Within LDA, ScAuAg [P4/mmm] is found to have a V/N of 17.3 Å³ per atom.
Ti5Mo4Co [P4/mmm] was studied in GGA-PBEsol, where its V/N equals 14.8 Å³ per atom.
PbSb2O6 (lead metaantimonate) [P-31m] (-4.5% (0001) biaxial strain) was studied in GGA-PBEsol, where its V/N equals 14.1 Å³ per atom. As measured, unstrained PbSb2O6 (P-31m) has a volume of 14.49 Å³/atom (diffraction).
ErOs2 [Fd-3m] was studied in PBEsol+U, where its V/N equals 17.3 Å³ per atom.
NiPd4In [Cmmm] (under 3 GPa pressure) was studied in CHGNet 0.3.0 (machine-learned potential), where its V/N equals 15.3 Å³ per atom.
Within r2SCAN+rVV10, In2TiS3 [P21/m] is found to have a V/N of 21.7 Å³ per atom.
TiHf2VO8 [C222] (-2% (100) biaxial strain) was studied in r²SCAN, where its V/N equals 12.4 Å³ per atom.
Rb3ClBr2 [P-3m1] was studied in GGA-PBEsol, where its V/N equals 38.3 Å³ per atom.